Computed values

InSbTeSe (Ima2) was studied in SevenNet-l3i5 (machine-learned potential), where its atomic volume equals 30 Å^3/atom.

Within r2SCAN meta-GGA, WV3Si2Ge2 (Pm) is found to have a calculated band gap of 0.0 eV.

lanthanum yttrium lutetium oxide (LaYLu2O6) (Pm) (+2% uniaxial strain along [100]) was studied in revTPSS, where its hole effective mass mh* harmonically averaged over directions equals 0.967 m_e, its elastic strain energy equals -2.953 meV per atom and its uniaxial stress (tension positive) equals 2.558 GPa.

Within optB88-vdW, magnesium copper tungsten oxide (MgCuW2O8) (P2) (remark: doubtful: it includes the strain energy of another functional's geometry) is found to have a formation enthalpy of -2.3 eV per atom.

GeSiS4 (I-4) (+1.5% uniaxial strain along [001]) was studied in PET-OMat-S (machine-learned potential), where its elastic strain energy equals 0.340 meV per atom and its uniaxial stress (tension positive) equals 0.279 GPa.

aluminum tantalum oxide (AlTaO4) (C2/m) (-1.2% biaxial strain in the (001) plane) was studied in DFT (PBEsol), where its electron effective mass equals 1.14 m_e.

Within DFT (PBEsol), indium gallium nitride (In3GaN4) (Pm) is found to have an arithmetic mean of the Voigt and Reuss shear moduli of 61.79 GPa, a Hill-averaged Young's modulus of 162.2 GPa, a Poisson's ratio (Hill) of 0.313, a hardness (Vickers, empirical estimate) of 9.330 GPa, a longitudinal sound velocity vl (polycrystalline) of 5.782 km/s and a transverse sound velocity vt of the polycrystalline aggregate of 3.017 km/s.

tetragonal scheelite NaO4I (-3% biaxial strain in the (001) plane) was studied in DFT-LDA, where its hole effective mass mh* harmonically averaged over directions equals 5.015 m_e.

GeSnO4 (Cmmm) (+1.5% uniaxial strain along [010]) was studied in HSE06@PBE, where its calculated lowest direct bandgap equals 2.679 eV.

CoGa2O4 (Fd-3m) was studied in rSCAN (remark: doubtful: it includes the strain energy of another functional's geometry), where its formation enthalpy equals -1.8 eV per atom.

Within r2SCAN meta-GGA, intermetallic Nb3Sn (Pm-3m) (-1.5% biaxial strain in the (111) plane, other dimensions held) (remark: doubtful) is found to have an average vF of 3.138 10⁵ m/s.

In the lab, unstrained ZnIn2S4 (P63mc) shows a volume of 22.63 Å³/atom (diffraction). hexagonal ZnIn2S4 (P63mc) (-1% uniaxial strain along [1-100]) was studied in PBE+D3(BJ), where its atomic volume equals 23 Å^3/atom.

Within DFT (PBE), aluminum indium nitride (Al2InN3) (Immm) (remark: without LO-TO splitting) is found to have a highest optical phonon frequency at Γ of 646 cm^-1.

Within r2SCAN+SOC, In4PN3 (P-43m) is found to have a hardness (Vickers, empirical estimate) of 6.784 GPa, a longitudinal sound velocity vl (polycrystalline) of 5.290 km/s, a transverse sound velocity vt of the polycrystalline aggregate of 2.692 km/s and a θD from the mean sound velocity of 343.9 K.

cubic double perovskite Sr2AlSbO6 (+2.25% uniaxial strain along [110]) was studied in DFT (PBE), where its crystal density equals 5.672 g/cm³, its average nearest-neighbour interatomic distance equals 2.111 angstrom, its smallest first-neighbour distance of oxygen equals 1.907 angstrom, its longest O–X distance (X = first-shell neighbor) equals 2.008 angstrom and its average strain perpendicular to the loading direction equals -0.460 %.

Sn3SeTe2 (P-3m1) (-0.75% biaxial strain in the (0001) plane) was studied in DFT (PBEsol), where its calculated band gap equals 0.0 eV.

HfZr3Se8 (C2/m) was studied in r2SCAN meta-GGA, where its average Se-site bond length (4 nearest neighbors) equals 2.860 angstrom.

Within DFT (PBE), intermetallic CuZr (Cm) (+1% biaxial strain in the (100) plane) is found to have a longest Zr–X distance (X = first-shell neighbor) of 3.418 angstrom.

vanadium nickel tin silicide (V4Ni4SnSi3) (P-43m) was studied in DFT-LDA, where its electronic DOS in a window of about ±0.4 eV centered on the Fermi energy equals 0.998 states/eV per atom, its spin polarisation in the vicinity of the Fermi level equals 61.49 % and its max. atomic spin moment ms equals 0.960 Bohr magnetons.

In experiments on SrRuO3 (orthorhombic perovskite, Pnma), the saturation moment per atom is 0.28 μB. cubic perovskite SrRuO3 was studied in DFT (PBEsol) (remark: not the ground state), where its magnetic moment per atom equals 0.4 Bohr magnetons per atom.

yttrium niobium oxide (YNbO4) (P2/c) (+0.8% biaxial strain in the (001) plane) was studied in DFT (PBEsol), where its elastic strain energy equals 1.219 meV per atom and its average of the two in-plane principal stresses (tension taken as positive) equals 2.158 GPa.

BiSbSe3 (Immm) was studied in DFT-LDA (remark: doubtful: it includes the strain energy of another functional's geometry), where its formation enthalpy equals -0.1 eV per atom.

Experiment gives LiCl (NaCl type, Fm-3m) a static permittivity of 11.05. Within DFT (PBE), lithium chloride (LiCl) (P63/mmc) is found to have an εs of 13.

lithium calcium gallium arsenide (LiCaGaAs2) (P3m1) (-2.4% biaxial strain in the (0001) plane) was studied in DFT (PBEsol), where its εzz (z normal to the (0001) plane) equals 1.363 %.